| Crystal | Space group | Case | Functional | Remark | Calculated Eg [eV] | experimental value |
|---|---|---|---|---|---|---|
| Sc4AlInSi4 | P4/m | - | HSE06 | - | 0.0 | - |
| Ta8Ir | I4/mmm | (110) surface, 6.8 Å film | HSE06 | - | 0.0 | - |
| Ti6ZnGa | Pm-3 | - | AM05 | - | 0.0 | - |
| calcium orthovanadate | R-3m | - | r²SCAN | - | 3.8 | Ca3V2O8 (R3c): band gap = 3.55 eV (powder, UV-vis diffuse reflectance) |
| YHfPt4Ga2(11-20) | P-6m2 | d_slab = 10.7 Å | HSE06 | - | 0.0 | - |
| Sc4ZrZn | P4/mmm | (110) surface, 6.8 Å film | HISS | - | 0.0 | - |
| YAg2Al(110) | Fm-3m | d_slab = 4.8 Å | r²SCAN | - | 0.0 | - |
| Li3CuCl4 | R3m | - | HLE16 | - | 4.4 | - |
| SrNi3Ge2 | P6_3/mmc | - | GGA-PBEsol | - | 0.0 | - |
| AuSbTe(110) | C2/c | d_slab = 12.6 Å | HSE06 | - | 0.7 | - |
| SrAg2GeSi | I4mm | - | HISS | - | 0.0 | - |
| AgCu4Zn5(110) | P4/mmm | d_slab = 6.0 Å | r²SCAN | - | 0.0 | - |
| cadmium selenide(100) | P4_2/mnm | d_slab = 11.1 Å | HSE06 | - | 2.0 | bulk CdSe (phase not stated): band gap = 1.74 eV (direct, approximate) |
| TiTaWAl(110) | P4mm | d_slab = 11.5 Å | r²SCAN+SOC | - | 0.0 | - |
| BaNiGe | Cmce | (001) surface, 3.9 Å film | optPBE-vdW | - | 0.4 | - |
| Pd8CuGe2 | Immm | - | HSE06 | - | 0.0 | - |
| GeSeTe | I2_12_12_1 | - | HSEsol | - | 0.9 | - |
| indium dibromide(001) | Pnna | d_slab = 15.5 Å | HSE06 | - | 3.6 | - |
| Ca2LuSbO6(11-20) | R-3 | d_slab = 8.6 Å | GGA-PBEsol | - | 2.2 | - |
| PtNi6Cu | P4/mmm | - | HSE06 | - | 0.0 | - |
| Ca2Ni3CuSi2 | P3m1 | (11-20) surface, 6.0 Å film | HSE12s | - | 0.0 | - |
| RuSbP(010) | Pmn2_1 | d_slab = 11.1 Å | r²SCAN | - | 0.0 | - |
| alpha-lithium oxide(110) | - | d_slab = 11.3 Å | PBEsol+D3(BJ) | - | 3.6 | bulk Li2O (Fm-3m): band gap = 8.0 eV |
| AlSiP3(100) | Pnma | d_slab = 11.7 Å | MS0 | doubtful: the cells may differ in a second way, such as a distortion that only some of them made, so their differences needn't come from the stated change | 0.5 | - |
| In4SiGeS10 | P1 | - | HSE06 | - | 2.8 | - |
| SrCa5Zn6(100) | Cmmm | d_slab = 7.8 Å | HSE12 | - | 0.0 | - |
| NiBi2(001) | Pa-3 | d_slab = 9.7 Å | HSE06 | - | 0.0 | - |
| La3CSb | P6_3/mmc | - | rev-vdW-DF2 | - | 0.0 | - |
| InGa4As2Sb3 | I-4m2 | - | TM | - | 0.0 | - |
| Ga2SeS | Cm | sheet, 1 layer | r²SCAN+D3(BJ) | - | 2.7 | - |
| MgScAu2(110) | Fm-3m | d_slab = 11.7 Å | r²SCAN+SOC | - | 0.0 | - |
| Rb3K3Cd6As4P2 | C2/m | - | CAM-B3LYP | - | 3.0 | - |